## cadmium zinc oxide (CdZn₅O₆) (Cm, monoclinic), (100) in-plane biaxial strain of +1.6%
PBE results
electron effective mass: 0.09 m₀

## As₂B₄PSb (P4̄2m, tetragonal)
GFN1-xTB (tight binding) results
elastic tensor component C44: 136.4 GPa

## lithium nickelate (Fddd, orthorhombic)
PBEsol results
remark: doubtful
highest spin magnetic moment among all atomic sites: 0.686 μB

## FeLaO₆Sb₂ (R3, rhombohedral)
PBE results
remark: doubtful
electron effective mass: 6.39 m₀

## Co3IrSi4 (R3)
PET-OMat-S (machine-learned potential) results
E_f: -0.59 eV/atom

## silver thallium telluride (AgTlTe₂) (I4̄m2, tetragonal)
r²SCAN+rVV10 results
E_f: -0.04 eV/atom
measured: formation enthalpy -71.51 kJ/mol (298 K, EMF)

## titanium platinum silicide (TiPtSi) (Pnma, orthorhombic), using the TiNiSi cell parameters
PBE results
density of states within about 0.4 eV of the Fermi energy: 0.341 states/eV per atom

## EuAu2CdGe (P4/nmm)
PBE+U results
highest spin magnetic moment among all atomic sites: 6.750 μB